{"formula": "ThCr2Si2-type LaCo₂P₂", "sg": "I4/mmm", "case": "no spin", "xc": "PBEsol", "remark": "doubtful", "a-axis lattice constant [Å]": 3.683, "c lattice constant [Å]": 11.40, "measured": "LaCo2P2 (tetragonal layered ThCr2Si2-type, I4/mmm): a = 3.814, c = 11.041 Å (powder, diffraction)"}
{"formula": "MnFeAs", "sg": "P4/nmm", "xc": "PBEsol", "formation energy per atom [eV atom⁻¹]": -0.19}
{"formula": "rock-salt KCl", "case": "at 4 GPa", "xc": "r2SCAN+rVV10", "remark": "without LO-TO splitting", "ω_max(Γ) [cm-1]": 206, "measured": "KCl (Fm-3m) at ambient pressure: highest zone-centre phonon = 145.4 cm⁻¹"}
{"formula": "HfSn₂S₂Se₄", "sg": "P3m1", "xc": "LDA", "effective mass of electrons [mₑ]": 0.42}
{"formula": "Sr₂ZrPbO₆", "sg": "P4/mmm", "xc": "HSE06@PBE", "computed lowest direct band-gap energy E_dir [eV]": 3.422}
{"formula": "V₃Zn", "sg": "Pmm2", "xc": "PBEsol", "remark": "doubtful", "avg. NN distance rNN [Å]": 2.378}
{"formula": "Fe₇W", "sg": "Im3̄m", "case": "+0.75% shear strain between [110] and [001]", "xc": "EAM (force field)", "E(ε) − E(0) [meV atom⁻¹]": 0.276, "shear stress [GPa]": 0.977}
{"formula": "In2SeS", "sg": "P-6m2", "xc": "PET-OMat-S+D3(BJ) (machine-learned potential)", "volume [Å3/atom]": 27.9}